Simulation summary

PBEsol gives Cr₄Se₅Te₃ in No. 146 a volume of 20 Å³ per atom.
HSE06 gives AlAuV in No. 194 (remark: not the ground state) a transverse speed of sound in a polycrystal of 2.617 km/s and an elastic Debye temperature of 344.2 K.
r²SCAN gives La₃Sb₂Te in No. 164 a phonon-limited resistivity at 300 K of 26 μΩ cm.
r²SCAN+D3(BJ)-ATM gives RbReCl6 in R-3 a formation energy of -1.3 eV per atom.
r²SCAN+D3(BJ) predicts that Te₄TiZr in No. 10 (remark: without LO-TO splitting) has a highest zone-center phonon of 250 cm⁻¹.
r²SCAN gives rock salt magnesium selenide in No. 225 (3 GPa) a mean lattice thermal conductivity at 300 K of 16.68 W/(m K) and a mean lattice thermal conductivity at 300 K with a single isotope of each element of 17.36 W/(m K).
AM05 gives Ag₄Au₂NbS₈Ta in No. 115 a volume of 26 Å³ per atom.
MACE-MPA-0 (machine-learned potential) predicts that Bi₃La₃LuSb₃Y₂ in No. 8 has a volume of 33 Å³ per atom.
r²SCAN predicts that Sc₂SiTe in No. 166 ((10-10) plane strained biaxially by +2%) has a density of states within about 0.2 eV of the Fermi level of 0.158 states/eV per atom, a mean Fermi velocity of 5.409 10⁵ m/s, an energy relative to the unstrained cell of 7.507 meV/atom and a mean in-plane stress, positive in tension of 2.566 GPa.
HSE06+D3(BJ) predicts that germanium diselenide in No. 21 (lattice parameters set to SiSe₂ values) (remark: doubtful) has a theoretical smallest direct gap of 1.058 eV. Experiment gives unstrained GeSe2 (P21/c) a band gap of 2.5 eV (crystalline).
SevenNet-l3i5 (machine-learned potential) gives N₃NbTiZr in No. 164 an elastic constant C44 of 104.9 GPa, a Poisson's ratio (Hill average) of 0.295, a longitudinal speed of sound in a polycrystal of 7.946 km/s, a transverse speed of sound in a polycrystal of 4.283 km/s and an elastic Debye temperature of 642.6 K.
HSE06+D3(BJ) gives Se₈Sn₃Ta in No. 10 a theoretical band gap of 0.0 eV.
SevenNet-l3i5+D3(BJ) (machine-learned potential) predicts that Be₃Hg₂Se₆Zn in No. 156 has a formation energy of -0.5 eV per atom.
r²SCAN predicts that CdTlN3O6 in R3 has a volume of 14 Å³ per atom. Experiment gives it a volume of 14.07 Å³/atom (diffraction).
PBEsol predicts that PdSn in Pnma has a formation energy of -0.6 eV per atom.
r²SCAN gives Cu₄NiZr in No. 216 a lowest optical phonon at the zone centre (negative if imaginary) of 99.23 cm⁻¹.
HSE06 gives Ga₂Mg₃Rh in No. 71 (remark: doubtful: it relaxed to a cell whose proportions differ from the given one's by over 8%) a lowest optical phonon at the zone centre (negative if imaginary) of 72.76 cm⁻¹.
r²SCAN gives AlAs₃Ga₃P in No. 25 (uniaxial [010] strain of -0.75%) a lattice constant a of 3.976 Å, a lattice constant b of 3.946 Å, a lattice constant c of 11.25 Å, a density of 4.629 g/cm³, a mean distance to the nearest neighbour of 2.420 Å and a shortest distance from As to its first shell of neighbours of 2.438 Å.
SG4 predicts that GeHf₂SiZr₂ in No. 5 has a volume of 19 Å³ per atom.
HSE06 predicts that Al₄AsNP₂ in No. 115 has a volume of 18 Å³ per atom.
MS0 predicts that NbRu₃ in No. 25 (remark: doubtful: it includes the strain energy of another functional's geometry) has an energy relative to the P63/mmc structure of 65.66 meV/atom.
PBEsol gives CaHP in No. 62 a hole mass (harmonic mean over directions) of 0.312 m_e, a shear modulus (Hill average) of 29.45 GPa, a Young's modulus (Hill average) of 73.10 GPa, a Poisson's ratio (Hill average) of 0.241 and a longitudinal speed of sound in a polycrystal of 6.060 km/s.
HSE06 gives Mn3N in P6322 (remark: not the ground state; doubtful; without LO-TO splitting) a highest zone-center phonon of 466 cm⁻¹.
PET-MAD-S 1.6 (machine-learned potential) predicts that MgScTi in No. 107 has a bulk modulus of 57 GPa.
r²SCAN predicts that NbCu5 in Cmmm has a lowest optical phonon at the zone centre (negative if imaginary) of -41.86 cm⁻¹.
HSEsol gives CaGaZn in No. 194 a lowest optical phonon at the zone centre (negative if imaginary) of 23.91 cm⁻¹.
PET-MAD-S 1.6 (machine-learned potential) gives LaPd in No. 63 (remark: without LO-TO splitting) a highest zone-center phonon of 115 cm⁻¹.
r²SCAN predicts that AgGa₂Zr in No. 123 ((001) plane strained biaxially by -1.5%) has a lowest optical phonon at the zone centre (negative if imaginary) of 89.27 cm⁻¹.
SCAN+rVV10 gives open-framework silicon (Si24) ((010) plane strained biaxially by -0.5%) a volume of 21 Å³ per atom. Experimentally, unstrained Si (Fd-3m) has a volume of 20.02 Å³/atom (298 K, diffraction).
PBEsol predicts that Sc2Zr2FeRuCo2 in I4mm (+2.4% biaxial strain in the (001) plane, other dimensions held) has a density of states within about 0.2 eV of the Fermi level of 0.422 states/eV per atom, an energy relative to the unstrained cell of 20.25 meV/atom and a mean in-plane stress, positive in tension of 8.326 GPa.
r²SCAN gives CTiW in No. 109 a formation energy of -0.5 eV per atom.
HSE06 predicts that C₂N₂Se₂Sr in No. 15 (lattice parameters set to CaC₂N₂Se₂ values) has a theoretical smallest direct gap of 4.315 eV.